Calculated properties

We ran DFT-PBEsol on Mg3Sc4Al [P4/mmm] (remark: without LO-TO splitting) and found that its highest optical phonon frequency at Γ is 275 cm^-1. We ran DFT (LDA) on ordered Ga0.5Al0.5P0.75Sb0.25 [R3m] (remark: without LO-TO splitting) and found that its highest optical phonon frequency at Γ is 444 cm^-1. When In2Al2N3As [Cm] is calculated with DFT (LDA), the D(E) averaged from about 0.4 eV below to about 0.4 eV above E_F is 0.152 states/eV per atom. When ScCoNi2B2 [Cccm] is calculated with MACE-MPA-0 (machine-learned potential) (remark: doubtful: the cell and its end members may not have kept one structure), the energy of mixing ΔE_mix (reference states: ScCo3B2 and ScNi3B2, both in space group P6/mmm) is -7.895 meV per atom. We ran DFT-HSE06 on ordered In0.25Ga0.25Al0.5Sb0.5As0.5 [Cm] (+2.4% uniaxial strain along [010]) and found that its d_max from Sb to its first coordination shell is 2.806 Å and its strain averaged over the two transverse directions is -0.585 %. When MgNbAl4 [F-43m] is calculated with MACE-MPA-0 (machine-learned potential), the cell volume per atom is 16.3 Å^3/atom. We ran PET-OMat-S (machine-learned potential) on Al3PAsSb [Imm2] and found that its minimum optical phonon frequency ω_min at the Γ point (imaginary modes negative) is 71.14 cm^-1. We ran DFT-PBEsol on Hf2TiN2 [R-3m] (+2.25% shear strain between [0001] and [1-100]) (remark: doubtful: the average over energy may be far from the value at the Fermi level itself, and can even change the other way) and found that its D(E) averaged from about 0.2 eV below to about 0.2 eV above E_F is 0.514 states/eV per atom. When ordered Mg0.2Hg0.6Zn0.2Te [R3m] (+1.2% uniaxial strain along [11-20]) is calculated with DFT-r2SCAN (remark: doubtful: the gap is so narrow that the bands may be crossed or inverted), the theoretical minimum vertical band gap is 0.088 eV. When Zn6Te5S [Cm] (+1% biaxial strain in the (001) plane) is calculated with HSE06+D3(BJ), the cell volume per atom is 25.8 Å^3/atom. When ZnAl4As4S [R3m] (+2.4% biaxial strain in the (0001) plane) is calculated with DFT-r2SCAN, the theoretical minimum vertical band gap is 1.849 eV. We ran PET-MAD-S 1.6 (machine-learned potential) on stannite CuZn2InS4 [I-42m] (+2.4% uniaxial strain along [110]) (remark: without LO-TO splitting) and found that its highest optical phonon frequency at Γ is 324 cm^-1. We ran SevenNet-0 (machine-learned potential) on BaLaPt2Bi2 [P-3m1] (remark: without LO-TO splitting) and found that its highest optical phonon frequency at Γ is 128 cm^-1. When Sc4RuCo [I422] is calculated with DFT-PBEsol, the theoretical E_g is 0.00 eV. We ran DFT-HSE06 on Zr2As [I4/mmm] and found that its theoretical E_g is 0.00 eV. When Ga5N2P2Sb [R3m] is calculated with PET-OMat-S (machine-learned potential), the bulk modulus B is 75 GPa. We ran r²SCAN+D4 on ordered Hg0.2Zn0.8Se0.4Te0.6 [R3m] (+2.4% uniaxial strain along [11-20]) and found that its cell volume per atom is 27.4 Å^3/atom. We ran MN15 on HfSiO4 [I4_1/amd] and found that its theoretical E_g is 9.00 eV. In the lab, HfSiO4 (amorphous) shows a band gap of 6.0 eV. When 1T-TaSe2 [P-3m1] (+1% uniaxial strain along [1-100]) is calculated with HSE06+D3(BJ), the theoretical E_g is 0.00 eV. Measurements on unstrained TaSe2 (phase not stated) find a band gap of 0 eV (a metal, no gap). When InN [F-43m] (-2.4% biaxial strain in the (001) plane) is calculated with DFT-PBEsol (remark: without LO-TO splitting), the highest optical phonon frequency at Γ is 481 cm^-1. In the lab, InN (F-43m) shows a highest zone-centre phonon of 457 cm⁻¹ (film, Raman scattering). We ran rMS-RPBEl on CaRuAs [P-6m2] and found that its D(E) averaged from about 0.2 eV below to about 0.2 eV above E_F is 0.890 states/eV per atom. When NaRhF6 [R-3] is calculated with DFT-r2SCAN, the largest atomic spin magnetic moment is 1.103 μB. We ran DFT-PBEsol on FeCo2In4 [I4/mmm] (remark: doubtful) and found that its c13 is 82.98 GPa, its c33 is 174.2 GPa, its c44 is 76.10 GPa, its largest atomic spin magnetic moment is 1.638 μB, its Poisson's ratio (Voigt–Reuss–Hill average) is 0.267 and its longitudinal wave speed c_L in a polycrystal is 4.635 km s⁻¹. We ran DFT-HSE06 on TiTaSb [I4/mmm] and found that its D(E) averaged from about 0.2 eV below to about 0.2 eV above E_F is 0.413 states/eV per atom. We ran SevenNet-0+D3(BJ) (machine-learned potential) on scheelite-type ScVO4 [I41/a] (-1.5% biaxial strain in the (001) plane) and found that its cell volume per atom is 10.5 Å^3/atom. As measured, unstrained ScVO4 (I41/amd) has a volume of 11.72 Å³/atom (diffraction). We ran DFT-PBEsol on In4NP2As [Pm] (remark: without LO-TO splitting) and found that its highest optical phonon frequency at Γ is 485 cm^-1. When hexagonal-diamond Ge (-1% uniaxial strain along [1-100]) is calculated with DFT-r2SCAN, the cell volume per atom is 22.7 Å^3/atom. In experiments on unstrained Ge (Fd-3m), the volume is 22.64 Å³/atom (298 K, diffraction). We ran DFT-HSE06 on WPt2Ni [I4/mmm] (on the lattice of TaPt2Ni) and found that its D(E) averaged from about 0.2 eV below to about 0.2 eV above E_F is 0.424 states/eV per atom, its spin polarization near the Fermi level is 23.41 % and its largest atomic spin magnetic moment is 0.341 μB. When VWRhPt [Pmmm] is calculated with DFT-r2SCAN, the minimum optical phonon frequency ω_min at the Γ point (imaginary modes negative) is 106.8 cm^-1. We ran DFT-HSE06 on ZrTiPd [P4/nmm] (+1.6% biaxial strain in the (001) plane, other dimensions held) and found that its theoretical E_g is 0.00 eV. We ran DFT-r2SCAN on Pd3Sn4 [C2/m] and found that its lattice parameter a is 12.72 Å, its unit cell dimension b is 4.231 Å, its lattice constant c is 5.524 Å, its crystallographic density D_x is 9.148 g/cm³, its mean nearest-neighbour distance is 2.711 Å and its lattice angle β of the conventional cell is 104.2 deg. When MgZrPdAg [F-43m] is calculated with PET-OMAD-S (machine-learned potential) (remark: without LO-TO splitting), the highest optical phonon frequency at Γ is 250 cm^-1.